[r2SCAN+rVV10] δ′-strontium metasilicate (P21/c): formation energy from the elements = -3.30 eV per atom [expt.: SrSiO3 (C2/c): formation enthalpy -1633.9 kJ/mol (298 K)]
[DFT (PBEsol)] Ru8La3B6 (Fmmm): formation energy from the elements = -0.43 eV per atom
[r2SCAN meta-GGA] Co3Ge4 (C2/m): formation energy from the elements = -0.02 eV per atom
[r2SCAN meta-GGA] hexagonal moly disilicide: formation energy from the elements = -0.44 eV per atom [expt.: MoSi2 (I4/mmm): formation enthalpy -132 kJ/mol (298 K, Knudsen effusion)]
[r2SCAN+rVV10] half-Heusler SnAuMg: formation energy from the elements = -0.46 eV per atom
[r2SCAN+rVV10] Sn2Zn2SbAs3 (C2): formation energy from the elements = -0.19 eV per atom
[r2SCANh] MgZn7O16 (R-3): formation energy from the elements = -1.02 eV per atom
[r2SCAN+rVV10] Bi16Al31FeSb16 (C2): formation energy from the elements = -0.08 eV per atom
[r2SCAN+rVV10] InGeTe3 (P-31m): formation energy from the elements = -0.27 eV per atom
[r2SCAN+rVV10] LiH9C5O2 (P21/c): formation energy from the elements = -0.56 eV per atom
[r2SCAN meta-GGA] Nb18Ta9SiB36 (Imm2), spin-unpolarized: formation energy from the elements = -0.69 eV per atom
[r2SCAN meta-GGA] Ga8Ir4Sc3 (Fm-3m): formation energy from the elements = -0.74 eV per atom
[r2SCAN+rVV10] Bi3TbS6 (P21/m): formation energy from the elements = -0.94 eV per atom
[r2SCAN+rVV10] Bi3Te2S2 (R-3m): formation energy from the elements = -0.27 eV per atom
[r2SCAN meta-GGA] VW (Cmmm): formation energy from the elements = -0.07 eV per atom
[HSE06+D3] titanium trisulphide (P21/m): formation energy from the elements = -1.15 eV per atom
[r2SCAN+U] Ti5RuNb18O36 (P1): formation energy from the elements = -2.72 eV per atom
[r2SCAN+rVV10] TiZr2Te4 (C2/m): formation energy from the elements = -1.02 eV per atom
[HSE06 hybrid DFT] CaB2C6 (Fmm2): formation energy from the elements = -0.17 eV per atom
[r2SCAN+rVV10] Ca2Rb2Si3O9 (Pc): formation energy from the elements = -3.04 eV per atom
[r2SCAN meta-GGA] Cd3LaAs3 (Ama2): formation energy from the elements = -0.69 eV per atom
[B3LYP] Sn3Cu8GeS12 (P1): formation energy from the elements = -0.44 eV per atom
[r2SCAN+rVV10] Zr4ScTe8 (R-3m): formation energy from the elements = -1.12 eV per atom
[r2SCAN+rVV10] Ba2Sc2Ge2O (I4/mmm): formation energy from the elements = -1.58 eV per atom
[r2SCAN meta-GGA] Hf2AlC MAX phase (P63/mmc): formation energy from the elements = -0.77 eV per atom
[r2SCAN meta-GGA] Pb2FeHf6 (P-62m): formation energy from the elements = -0.15 eV per atom
[r2SCAN+rVV10] Pb15SrSe16 (Im-3m): formation energy from the elements = -0.77 eV per atom
[r2SCAN+U] Ti13Ba2O22 (Cc): formation energy from the elements = -3.22 eV per atom
[DFT (PBEsol)] Bi3Te4 (R-3m): formation energy from the elements = -0.17 eV per atom
[r2SCAN meta-GGA] bcc elemental chromium: formation energy from the elements = 0.00 eV per atom
[r2SCAN+rVV10] Mg2P2Se6 (R-3): formation energy from the elements = -0.73 eV per atom
[r2SCAN meta-GGA] SnTi3C (Pm-3m): formation energy from the elements = -0.65 eV per atom